According to PBEsol, Ta3NbW2C3 in P3m1 (P3m1 order with 25% unlike pairs) has a volume per atom of 13.2 Å^3/atom.
According to PBEsol, ZrCoZn5 in P4/mmm (-1.6% biaxial strain in the (001) plane) has a volume per atom of 15.2 Å^3/atom.
Measurements on C15Bi2O15W3 (P-1) at ambient pressure find a volume of 17.61 Å³/atom (diffraction). According to rVV10, C15Bi2O15W3 in P-1 (at 2 GPa) (remark: doubtful: the cell isn't fully relaxed) has a volume per atom of 15.3 Å^3/atom.
At the r2SCAN level, TaNbC2 in P-6m2 (at 5 GPa) shows a volume per atom of 11.0 Å^3/atom.
According to r2SCAN, LiCo2SbSe4 in I-42m (-1.5% biaxial strain in the (001) plane) has a volume per atom of 22.0 Å^3/atom.
According to HSE06, HfAu4Cd in C2/m has a volume per atom of 18.6 Å^3/atom.
According to r2SCAN+D3(BJ), CH5NS2 in Pc (at 4 GPa) has a volume per atom of 10.6 Å^3/atom.
According to r2SCAN+SOC, MgScAu in P-62m has a volume per atom of 19.9 Å^3/atom.
At the PBEsol level, Ca5Pb4Al in P4/mmm (at 2 GPa) shows a volume per atom of 26.7 Å^3/atom.
In the lab, GaTe (C2/m) shows a volume of 29.94 Å³/atom (diffraction). At the PBEsol level, rock-salt gallium monotelluride in Fm-3m shows a volume per atom of 24.4 Å^3/atom.
At the BEEF-vdW level, Nb3W2 in C2/m shows a volume per atom of 17.2 Å^3/atom.
At the PET-MAD-S 1.6 (machine-learned potential) level, TaCu5 in P-62m shows a volume per atom of 12.7 Å^3/atom.
According to r2SCAN, HfZrTiSiS8 in I-4 has a volume per atom of 19.3 Å^3/atom.
At the HSE06+D3 level, carbon diselenide (CSe2) in P4_2/mnm (started as P41212) shows a volume per atom of 35.4 Å^3/atom.
At the MACE-MPA-0 (machine-learned potential) level, AuZnAs in F-43m shows a volume per atom of 19.9 Å^3/atom.
At the PBEsol+D3 level, SrLa2Te2F4 in I4/mmm shows a volume per atom of 20.4 Å^3/atom.